formula  symmetry  system  method  remark  result  experimental value
orthorhombic Pb5Ge2Si5  Pmm2  -  GGA-PBE  -  formation energy per atom 0.34 eV/atom  -
Li2BaTa2O7  I4/mmm  -0.75% uniaxial strain along [110]  GGA-PBEsol  -  volume 12.0 Å3/atom  -
tetragonal CsFe2SiAs  I4mm  -  GGA-PBE  -  net magnetic moment μ 0.47 μB/atom  -
cubic AuSiAs  F-43m  -  r²SCAN  -  DOS near EF (about ±0.2 eV) 0.284 states/eV per atom  -
monoclinic NaSi  C2/c  -  GGA-PBE  -  hole eff. mass (directional harmonic avg.) 0.620 m0  -
trigonal TiSiC2  P3m1  at 12 GPa  GGA-PBEsol  doubtful  hole eff. mass (directional harmonic avg.) 1.432 m0  -
CdHgTe2  Cm  -  Stillinger-Weber (force field)  -  volume 33.8 Å3/atom  -
trigonal TiWC  P3m1  -  PET-OMat-S (machine-learned potential)  -  K0 223 GPa  -
NaLi6BiO6  R-3m  -  GGA-PBE  -  electron band mass 0.47 m0  -
hexagonal W2CGe  P63/mmc  -  MACE-MPA-0 (machine-learned potential)  -  elastic constant C44 87.17 GPa; Poisson's ratio (Hill) 0.339; polycrystalline P-wave velocity 4.824 km s⁻¹; polycrystalline shear wave velocity 2.382 km s⁻¹; Debye temperature from elastic constants 338.7 K  -
trigonal Mg6S3SeTe2  P3m1  -  PET-OMat-S (machine-learned potential)  -  G_VRH 14.42 GPa; E_VRH 38.94 GPa; elastic constant C11 64.65 GPa; elastic constant C12 34.58 GPa; elastic constant C13 29.28 GPa; elastic constant C33 74.46 GPa  -
trigonal CdZn2Se3  P3m1  -  GLLB-SC  -  electron band mass 0.11 m0  -
SnSSe  -  2D sheet, +2.25% uniaxial strain in its plane, at right angles to a shortest lattice vector, other dimensions held  rev-vdW-DF2  -  electron affinity (EA) 5.67 eV  -
orthorhombic Ga3As2Sb  Imm2  -0.75% biaxial strain in the (001) plane  GGA-PBEsol  -  E_strain 0.997 meV atom⁻¹; ⟨σ∥⟩ (tension positive) -0.790 GPa  -
tetragonal ZrTiO4  I-4m2  -3% biaxial strain in the (001) plane, other dimensions held  GGA-PBEsol  without LO-TO splitting  highest-frequency Γ mode without LO–TO splitting 751 cm⁻¹  unstrained ZrTiO4 (zirconium titanate, Zr/Ti disordered, Pbcn): highest zone-centre phonon = 790 cm⁻¹ (powder, Raman spectroscopy)
rhombohedral CsBiF4  R-3m  at 6 GPa  rev-vdW-DF2  -  hole eff. mass (directional harmonic avg.) 1.753 m0  -